{"compound": "Cs2TiWN4", "space_group": "I-4, No. 82", "method": "PBEsol", "ΔHf [eV/atom]": -0.89}
{"compound": "orthorhombic-I zirconium(IV) oxide", "method": "PBEsol", "directionally averaged hole effective mass (harmonic mean) [m_e]": 1.944}
{"compound": "Al3In2N5", "space_group": "Immm, No. 71", "system": "fixed Sc3In2N5 cell", "method": "optB88-vdW", "calculated direct band gap [eV]": 0.987}
{"compound": "BaMgIn3", "space_group": "I-4m2", "system": "+1.5% uniaxial strain along [100]", "method": "LDA (VWN)", "near-Fermi-level density of states (DOS, window half-width ≈ 0.2 eV) [states/eV per atom]": 0.353}
{"compound": "cyclododecasulfur (elemental sulfur)", "system": "-1.5% (001) biaxial strain", "method": "rev-vdW-DF2", "remark": "doubtful", "directionally averaged hole effective mass (harmonic mean) [m_e]": 1.460}
{"compound": "Na2ScTiO4", "space_group": "P2/m, No. 10", "method": "r2SCAN", "a [angstrom]": 5.376, "unit cell dimension b [angstrom]": 3.089, "c-axis lattice parameter [angstrom]": 5.680, "crystallographic density Dx [g/cc]": 3.762, "mean nearest-neighbor separation [angstrom]": 2.164, "lattice parameter β (conventional cell) [deg]": 108.4}
{"compound": "Ru3Ni2Cu", "space_group": "P4mm", "method": "PET-OMat-S (machine-learned potential)", "K0 [GPa]": 218}
{"compound": "sodium carbodiimide", "space_group": "C2/m, No. 12", "system": "-1% (001) biaxial strain", "method": "HSE06", "E_strain [meV per atom]": 0.874, "mean in-plane stress σ∥ (positive = tensile) [GPa]": -0.963}
{"compound": "In3GaTe2Se2", "space_group": "R3m", "system": "+1.2% biaxial strain in the (0001) plane", "method": "rev-vdW-DF2", "calculated energy band gap [eV]": 0.16}
{"compound": "kesterite Cu2ZnSnSe4", "space_group": "I-4", "system": "-2% uniaxial strain along [100]", "measured": "unstrained Cu2ZnSnSe4 (tetragonal (kesterite or stannite), I-4): band gap 0.93 eV (300 K, spectroscopic ellipsometry)", "method": "HSE06", "calculated energy band gap [eV]": 0.77}
{"compound": "La2FeNiO6", "space_group": "R-3, No. 148", "method": "PBEsol", "remark": "doubtful: the cells may be in different spin or electronic states, so their differences needn't come from the stated change", "largest atomic spin magnetic moment [μ_B]": 2.155}
{"compound": "C15 ZrCo2", "system": "+1.5% (001) biaxial strain", "method": "EAM (force field)", "E_strain [meV per atom]": 3.909, "mean in-plane stress σ∥ (positive = tensile) [GPa]": 2.945}
{"compound": "Cu2ZnVS4", "space_group": "I-4, No. 82", "method": "PET-OMat-S (machine-learned potential)", "elastic stiffness constant C44 [GPa]": 31.95, "Voigt-Reuss-Hill Poisson ratio ν_VRH": 0.361, "isotropic aggregate VP [km/s]": 5.136, "transverse wave speed cT in a polycrystalline solid [km/s]": 2.394, "Debye temperature from elastic constants [K]": 301.8}
{"compound": "Y6Ru4ZnCd", "space_group": "P4/mmm, No. 123", "system": "P = 1 GPa", "method": "PBEsol", "calculated energy band gap [eV]": 0.00}
{"compound": "Pb3SnS2Se2", "space_group": "Pmm2, No. 25", "system": "+0.5% axial strain in the [100] direction", "method": "r2SCAN", "volume [Å3/atom]": 27.8}
{"compound": "Al4Bi3Sb", "space_group": "I4mm, No. 107", "method": "r2SCAN", "remark": "doubtful: it relaxed to a cell whose proportions differ from the given one's by over 8%", "lowest optical phonon frequency at Γ (imaginary shown as negative) [1/cm]": 22.84}
{"compound": "Ag2Zn2AlGaSe6", "space_group": "P1", "system": "-4.5% uniaxial strain along [010], other dimensions held", "method": "PBEsol", "directionally averaged hole effective mass (harmonic mean) [m_e]": 0.762, "E_strain [meV per atom]": 15.52, "uniaxial tensile stress (negative in compression) [GPa]": -4.741}
{"compound": "In5GaP3Sb3", "space_group": "P3m1", "system": "+2.4% uniaxial strain along [0001], other dimensions held", "method": "PET-MAD-S 1.6 (machine-learned potential)", "E_strain [meV per atom]": 5.260, "uniaxial tensile stress (negative in compression) [GPa]": 2.381}
{"compound": "C6H2B2Cl2Se4", "space_group": "P-1", "system": "-3% biaxial strain in the (001) plane, other dimensions held", "method": "rVV10", "conduction-band effective mass [m_e]": 1.08}
{"compound": "Cu7Ag2", "space_group": "P-31m, No. 162", "method": "PBEsol+D3(BJ)", "near-Fermi-level density of states (DOS, window half-width ≈ 0.2 eV) [states/eV per atom]": 0.254}
{"compound": "Sn2Si5C6Ge", "space_group": "R3m, No. 160", "system": "P = 2.5 GPa", "method": "SevenNet-0 (machine-learned potential)", "volume [Å3/atom]": 13.2}
{"compound": "Ag2CuSn", "space_group": "P3m1, No. 156", "method": "PET-OMat-S (machine-learned potential)", "ΔHf [eV/atom]": 0.14}
{"compound": "MnFe6Ge", "space_group": "P-6m2, No. 187", "system": "+1.2% axial strain in the [11-20] direction", "method": "HSE06", "spin polarization near the Fermi level [%]": -32.55, "largest atomic spin magnetic moment [μ_B]": 3.777}
{"compound": "Ag2ZnSc2S5", "space_group": "Cm, No. 8", "method": "r2SCAN", "calculated energy band gap [eV]": 1.83}
{"compound": "HfZrTi2Se8", "system": "2D slab, +1% in-plane uniaxial strain perpendicular to the shortest lattice vector, other dimensions fixed", "method": "HSE06", "calculated direct band gap [eV]": 0.664, "E_strain [meV per atom]": 0.786, "uniaxial membrane stress (negative in compression) [N/m]": 0.726}
{"compound": "Pb3F4Br2", "space_group": "P-3m1", "method": "HSE06", "calculated direct band gap [eV]": 4.554, "G_Hill [GPa]": 6.71, "E_Hill [GPa]": 17.24, "elastic stiffness constant C11 [GPa]": 45.62, "elastic stiffness constant C12 [GPa]": 15.20, "elastic stiffness constant C13 [GPa]": 5.74}
{"compound": "Li2YAsO4", "space_group": "P2/m, No. 10", "method": "r2SCAN", "onset of the high-absorption region (α ≥ 10/μm) [eV]": 3.922, "power reflection coefficient at 589 nm [%]": 17.75, "index of refraction n for 589 nm light": 2.456, "absorption index k at 589 nm": 0.000, "index of refraction n for 193 nm light": 2.247, "absorption index k at 193 nm": 1.333}
{"compound": "Cd2Zn4S5Te", "space_group": "P3", "method": "TASK", "calculated energy band gap [eV]": 3.08}
{"compound": "Ca2BiNbO6", "space_group": "C2/m, No. 12", "system": "-1% axial strain in the [010] direction", "method": "GLLB-SC", "conduction-band effective mass [m_e]": 0.62}
{"compound": "WMo3S6Se2", "space_group": "Imm2, No. 44", "system": "P = 2 GPa", "method": "r²SCAN+D3(BJ)", "conduction-band effective mass [m_e]": 0.62}
{"compound": "Li2RaGeSe4", "space_group": "I-42m, No. 121", "method": "PBEsol", "K0 [GPa]": 36}
{"compound": "Ru7Al3", "space_group": "C2/m, No. 12", "method": "r2SCAN", "ΔHf [eV/atom]": -0.24}